InPd (Pm-3m) was studied in r2SCAN meta-GGA, where its incompressibility equals 133 GPa. Within PET-MAD-S 1.6 (machine-learned potential), Cu2SSe (P3m1) is found to have an incompressibility of 85 GPa. NiSi4Zr (R-3m) was studied in PET-OMat-S (machine-learned potential), where its incompressibility equals 121 GPa. ZnTe (F-43m) was studied in GGA-PBEsol (remark: doubtful), where its incompressibility equals 54 GPa. As measured, ZnTe (F-43m) has a bulk modulus of 51 GPa. Within GFN1-xTB (tight binding), Al3As2P (C222_1) is found to have an incompressibility of 68 GPa. HgMg3S2Se2 (P3m1) was studied in r2SCAN meta-GGA, where its incompressibility equals 54 GPa. Within GGA-PBEsol, wurtzite InP is found to have an incompressibility of 67 GPa. Measurements on InP (F-43m) find a bulk modulus of 71 GPa (from measured elastic constants). cubic CsMnF3 (Pm-3m) was studied in r2SCAN meta-GGA (remark: not the ground state), where its incompressibility equals 72 GPa. Within GGA-PBEsol, rock-salt LaSb is found to have an incompressibility of 57 GPa. Experiment gives LaSb (Fm-3m) a bulk modulus of 71.5 GPa. Within GGA-PBE, AlAs3GaIn (P3m1) is found to have an incompressibility of 57 GPa. Within GGA-PBE, NiSiTa (F-43m) is found to have an incompressibility of 187 GPa. Within PET-OMat-S (machine-learned potential), C2SiV (P6_3mc) is found to have an incompressibility of 191 GPa. Within GGA-PBEsol, Ag is found to have an incompressibility of 113 GPa. Measurements on it find a bulk modulus of 103 GPa (isotropic). rock-salt AlN was studied in GGA-PBEsol, where its incompressibility equals 263 GPa. In experiments on AlN (Fm-3m), the bulk modulus is 295 GPa (powder, diamond anvil cell equation of state). GeHfN8Si4 (F-43m) was studied in PET-MAD-S 1.6+D3(BJ) (machine-learned potential), where its incompressibility equals 260 GPa. MgGeN2 (R3m) was studied in MACE-MPA-0 (machine-learned potential), where its incompressibility equals 123 GPa. C2Sr-II (C2/c) was studied in GGA-PBE, where its incompressibility equals 45 GPa. Se3W (P-1) was studied in GGA-PBEsol, where its incompressibility equals 62 GPa. Within r2SCAN meta-GGA, cubic GeMg2 is found to have an incompressibility of 57 GPa. In the lab, it shows a bulk modulus of 54.6 GPa (single crystal, from measured single-crystal elastic constants). Na2BaNBr (P4/mmm) (on the lattice of Na2BaNI) was studied in GGA-PBEsol, where its incompressibility equals 24 GPa. AlN3Zr4 (P6_3/mmc) was studied in PET-OMat-S (machine-learned potential), where its incompressibility equals 171 GPa. Li3Zn (Fm-3m) was studied in GGA-PBEsol, where its incompressibility equals 25 GPa. Within r2SCAN meta-GGA, B2 ScAg (Pm-3m) is found to have an incompressibility of 89 GPa. Within MACE-MPA-0 (machine-learned potential), AuInSe2 (P3m1) is found to have an incompressibility of 29 GPa.